Calculated properties

Experiment gives unstrained Cu3AsS4 (Pmn21) a volume of 18.27 Å³/atom (diffraction). When Cu₃AsS₄ in P-43m, No. 215 (+2.4% equibiaxial strain in (001)) is calculated with PBEsol+D3, the volume is 18 Å³/atom.
When YHfAg4 in Cmmm is calculated with r²SCAN, the volume is 20 Å³/atom.
When Hf3TiN4 in P4/mmm is calculated with optB88-vdW, the volume is 11 Å³/atom.
We ran GGA-PBEsol on Ga5PAs2Sb2 in Imm2 and found that its volume is 24 Å³/atom.
When Mg3Y2Hf in P4/mmm is calculated with rMS-RPBEl, the volume is 26 Å³/atom.
When SrLaAg₂Ge₂ in P-3m1, No. 164 is calculated with SevenNet-l3i5 (machine-learned potential), the volume is 25 Å³/atom.
We ran r²SCAN on LiMoOsIn in F-43m, No. 216 and found that its volume is 15 Å³/atom.
We ran LDA on Ca2FeCo3Si4 in C222 and found that its volume is 14 Å³/atom.
We ran GGA-PBEsol on Cs2CaCl2I2 in I4/mmm (-1.5% uniaxial strain along [100]) and found that its volume is 39 Å³/atom.
When HfV₂Ga₄ in I4/mmm, No. 139 is calculated with LDA, the volume is 15 Å³/atom.
We ran PET-OMAD-S (machine-learned potential) on Na₂Pb₂S₃ in C2/m, No. 12 and found that its volume is 28 Å³/atom.
Experimentally, Ti2Sn (P63/mmc) has a volume of 17.81 Å³/atom (diffraction). When Ti2Sn in P63/mmc is calculated with r²SCAN, the volume is 18 Å³/atom.